DFT results

1. rubidium lead tantalum sulfide RbPbTaS4 (P21/m, #11): r2SCAN+rVV10 formation energy per atom -1.12 eV atom⁻¹
2. Ni4GaSn (Pmc21): r²SCAN cell volume per atom 12.5 Å³ per atom
3. platinum gold antimonide Pt3AuSb8 (R-3, #148): r²SCAN NN Pt–Sb separation 2.69 angstrom, NN Au–Sb separation 2.78 angstrom
4. Sc12RuAl3 (P4/mmm): r²SCAN saturation magnetic polarisation Js 0.009 T, spin polarisation P(EF) 5 %
5. Au-In compound Au5In4 (C2/m, #12): r²SCAN Fermi-level density of states g(EF) in the presence of SOC 0.28 per eV per atom
6. La-Zn-Ga compound La8Zn2Ga (C2/m, #12): r²SCAN average Bader volume of La 30.3 Å^3, average Bader volume of Zn 31.0 Å^3, average Bader volume of Ga 34.9 Å^3
7. potassium silver molybdenum bromide KAgMoBr6 (C2/c, #15): r2SCAN+U+rVV10 3p orbital population per K atom (occupied states) 6.0, centroid of the occupied K 3p PDOS (E_VBM = 0) -12.41 eV, 4d orbital population per Ag atom (occupied states) 9.6, centroid of the occupied Ag 4d PDOS (E_VBM = 0) -3.19 eV, 4d orbital population per Mo atom (occupied states) 4.6, centroid of the occupied Mo 4d PDOS (E_VBM = 0) -2.63 eV
8. Ba(OH)2·3H2O (Pnma, #62): r2SCAN+rVV10 cell volume per atom 8.8 Å³ per atom; vs experiment: volume = 9.28 Å³/atom (diffraction)
9. mercury beryllium oxide HgBeO2 (I-42d, #122): r2SCAN shifted to the HSE06 gap computed absorption threshold measured from the band-gap energy 0.35 eV, energy at which direct absorption first reaches 10 per micrometre 2.44 eV, linear absorption coefficient (direct transitions, 589 nm) 7.0 per μm, ideal solar cell efficiency for a 0.5 μm thick absorber with direct absorption only 21.1 %
10. tritin tetraoxide (Sn3O4) (P42/mbc, #135): r²SCAN electron DOS mass mde 0.34 mₑ, effective density of states in the conduction band at 300 K 5e+18 per cm³, energy separation to the next conduction band 0.31 eV, effective mass of a hole (m*h) 1.4 mₑ, m*_DOS,h 3.0 mₑ, effective density of states for holes at T = 300 K 1.3e+20 per cm³
11. manganese aluminum germanide Mn3Al2Ge (Cmmm, #65): r²SCAN stiffness coefficient c44 96.1 GPa, stiffness coefficient c55 98.1 GPa, stiffness coefficient c66 77.8 GPa
12. cesium gold phosphide CsAuP (Cmce, #64): r2SCAN+rVV10 formation energy per atom -0.59 eV atom⁻¹
13. magnesium hafnium tantalum nitride Mg2HfTa3N6 (C2/m, #12): r²SCAN worst-axis resistivity scaling figure of merit ρ0 × λ 31.5 ×10⁻¹⁶ Ω m²
14. C6PF15 (R-3): r2SCAN+rVV10 shifted to the HSE06 gap static refractive index n(0) 1.49, high-frequency dielectric constant 2.22, n(589 nm) 1.50, optical anisotropy Δn in the long-wavelength limit 0.033, birefringence at 589 nm 0.037, Abbe's number 63
15. CH6Cl6N3Sb (P21/c, #14), Sb-121 Moessbauer spectrometry: r2SCAN+rVV10 site-averaged isomer shift δIS (rel. to InSb) 4.69 mm/s
16. lithium lanthanum germanide LiLaGe2 (Pnma, #62): r²SCAN computed band-gap energy 0.00 eV